[DFT-PBEsol] As2Ga3P (100) [Pmn21], thickness t = 5.9 Å: valence band maximum below the vacuum level = 5.14 eV
[vdW-DF] FePtPdNi intermetallic [Pmmm], substitutional Al on the Pt site, Al doping level: 25%: average DOS within approximately ±0.4 eV of the Fermi level = 0.913 states/eV per atom, spin polarization near the Fermi level = -61.33 %, net spin magnetic moment per cell = 16.31 μB, maximum spin magnetic moment on a single atom = 3.031 μB
[r2SCAN+D4] diphosphorus triselenide [C2/m]: cell volume per atom = 22.9 Å³/atom
[DFT-PBEsol] L12 Fe3Ga [Pm-3m]: magnetic moment = 1.72 μB/atom
[DFT-PBE] PtNiAl3 [P3m1], (11-20) surface, 8.3 Å film: mean nearest-neighbour (NN) spacing = 2.472 angstrom, vertical distance between the film's topmost and bottommost nuclei = 6.302 angstrom, minimum nearest-neighbour distance = 2.411 angstrom
[PET-OMAD-S (machine-learned potential)] rock-salt nickelous oxide (110), thickness t = 8.6 Å: γ_surf = 1.00 J m-2
[PET-OMat-S (machine-learned potential)] Fe2Ni intermetallic [Immm], (010) face, thickness t = 5.1 Å: γ_surf = 2.40 J m-2
[DFT-r2SCAN] L10 CoPt [P4/mmm]: average DOS within approximately ±0.2 eV of the Fermi level = 0.775 states/eV per atom, mean carrier speed at the Fermi energy = 4.482 10⁵ m/s, spin polarization near the Fermi level = -62.58 %, maximum spin magnetic moment on a single atom = 2.202 μB; vs measured: ordered moment = 1.7 μB (for Co, on a powder)
[PW91] tetragonal barium metatitanate [P4mm], neutral vacancy on the Ba sublattice, 30-site supercell (remark: doubtful): net spin magnetic moment per cell = 0.407 μB, maximum spin magnetic moment on a single atom = 0.051 μB
[r2SCAN+D3(BJ)-ATM] ordered Hf0.5Ti0.5O2 [I41md]: mixing enthalpy with respect to P42/mnm TiO2 and P42/mnm HfO2 = 23.10 meV per atom
[DFT-PBEsol] ilmenite CdSnO3 [R-3], (11-20) surface, 8.2 Å film: γ_surf = 1.15 J m-2
[DFT-r2SCAN] cubic perovskite strontium titanium trioxide, substitutional Ca on the Sr site, substitution level 1/8: a-axis lattice constant = 3.907 angstrom, relative change in volume per atom = -0.519 %
[PBE+D3(BJ)] ordered W0.5Mo0.5Se2 [Pmmn], ultrathin sheet, 1-layer slab: mean nearest-neighbour (NN) spacing = 2.532 angstrom, geometric thickness (center to center of the outermost atoms) = 3.360 angstrom, a-axis lattice constant = 3.285 angstrom, cell length b = 5.690 angstrom
[DFT-PBE] AlB2P3 [Cmc21], Hg substituting for Al, 1 in 12 (remark: doubtful): net spin magnetic moment per cell = 0.249 μB, maximum spin magnetic moment on a single atom = 0.019 μB
[SevenNet-l3i5 (machine-learned potential)] hafnium zirconium nitride HfZr2N3 [Immm], (010) face, thickness t = 9.1 Å: γ_surf = 1.22 J m-2
[DFT-PBEsol] cobalt nickel silicide CoNiSi4 [R-3m], substitutional Zn on the Si site (4-fold site), substitution level 1/16: substitutional energy = 0.76 eV
[DFT-PBEsol] Li6AgZn intermetallic [R-3m], (10-10) face, thickness t = 5.2 Å: WF = 3.03 eV
[DFT-PBEsol] WC-type niobium(III) nitride (11-20), thickness t = 4.4 Å: mean nearest-neighbour (NN) spacing = 2.098 angstrom, vertical distance between the film's topmost and bottommost nuclei = 2.756 angstrom, minimum nearest-neighbour distance = 2.054 angstrom
[DFT (LDA)] ordered Ge0.5Si2.5N4 [Pm], substitutional O on the N site (site 1 of 8), O doping level: 6.25%: calculated largest E_g near the Fermi energy = 2.345 eV, calculated electronic gap between occupied and empty levels = 0.000 eV
[PBE+D3] CdI2-type MgBr2 [P-3m1], sheet, 4 layers: valence band maximum below the vacuum level = 7.13 eV
[DFT-r2SCAN] InGaSeTe [P3m1], sheet, 3 layers (remark: doubtful): electron affinity = 4.34 eV
[PET-OMat-S (machine-learned potential)] NaLiSeS [P3m1] (remark: doubtful: the cell and its end members may not have kept one structure): mixing enthalpy with respect to P3m1 NaLiS2 and P3m1 NaLiSe2 = 12.81 meV per atom
[DFT-PBE] zinc-blende gallium monoarsenide (110) [F-43m], thickness t = 4.1 Å: γ_surf = 0.44 J m-2; vs measured: surface energy = 0.86 J/m² (zinc-blende, (110) face)
[DFT-PBE] cubic perovskite SrCrO3 [Pm-3m], neutral Sr vacancy, 40-atom cell: net spin magnetic moment per cell = 0.240 μB, maximum spin magnetic moment on a single atom = 1.194 μB